Formula; Symmetry; System; Theory; Remark; Result; experiment
CuMg2GaS4; Pmn21, No. 31; -; r²SCAN+rVV10; -; ΔEf -1.2 eV atom⁻¹; -
Pd5Ag2Sb; I4/mmm, No. 139; -; r2SCAN meta-GGA; -; "shear modulus G 41 GPa; elastic modulus 111 GPa"; -
(101) MgCd2Te3 surface; Cc, No. 9; -; r²SCAN+rVV10; -; specific surface energy 0.4 J/m^2; -
(010) Na3HfNbSi3O12 surface; Cc, No. 9; -; r²SCAN+rVV10; perhaps lowered by a distortion; specific surface energy 1.5 J/m^2; -
YPd4Si2; P42/mnm, No. 136; -; r2SCAN meta-GGA; -; compression modulus 157 GPa; -
M-type LuTaO4; C2/c, No. 15; -; r2SCAN meta-GGA; -; cell volume per atom 12 Å³ per atom; LuTaO4 (P2/c): volume = 11.92 Å³/atom (diffraction)
LaTaON2; Fmmm, No. 69; -; r²SCANh; -; "calculated smallest direct band-gap energy Eg,dir 1.65 eV; calculated electronic band gap Eg with SOC included 1.60 eV; crystallographic density Dx 9.25 g/cm³; energy relative to competing phases 51 meV atom⁻¹"; "LaTaON2 (alloy, Imma): band gap = 2.0 eV (optical measurement); LaTaON2 (perovskite): optical gap = 2.0 eV (powder, from absorption onset wavelength, diffuse reflectance)"
In3AsSe6; P-1, No. 2; -; HSE06+D3; -; "calculated smallest direct band-gap energy Eg,dir 1.36 eV; calculated electronic band gap Eg with SOC included 0.98 eV; crystallographic density Dx 6.06 g/cm³; energy relative to competing phases 11 meV atom⁻¹"; -
Sm3InS6; Cmc21, No. 36; -; r2SCAN meta-GGA; -; "crystallographic density Dx 5.06 g/cm³; energy relative to competing phases 13 meV atom⁻¹"; -
Cu2MoO5; C2/m, No. 12; neutral missing oxygen atom (v(O)), O-rich; r2SCAN meta-GGA; -; defect formation enthalpy ΔHf 2.4 eV; -
La2NiSn4; Amm2; -; r2SCAN meta-GGA; -; "shear modulus G 37 GPa; elastic modulus 94 GPa"; -
(011) Cu5Au6 surface; Immm, No. 71; -; DFT-LDA; -; vacuum work function 5.2 eV; -
SrAl3; P63/mmc; interstitial N; r2SCAN meta-GGA; in a cell of 24 atoms; "binding energy of an extra nitrogen atom to the host lattice 1.63 eV; lattice volume expansion due to a single nitrogen interstitial 1.1 Å3"; -
double perovskite Sr2GdRuO6; -; -; r2SCAN meta-GGA; -; "crystallographic density Dx 6.32 g/cm³; energy relative to competing phases -15 meV atom⁻¹; cohesive energy 5.78 eV atom⁻¹"; -
Cu2BeGeTe4; I-4, No. 82; -; an optimally tuned hybrid (PBE-based); -; "tuned short-range Hartree–Fock exchange fraction 29.7 %; WF spread Ω for the orbital used to tune the hybrid 3.14 Å²"; -
Pb2Mg(BO3)2; C2/m, No. 12; -; r2SCAN meta-GGA; -; "crystallographic density Dx 7.09 g/cm³; energy relative to competing phases 30 meV atom⁻¹; cohesive energy 5.56 eV atom⁻¹"; -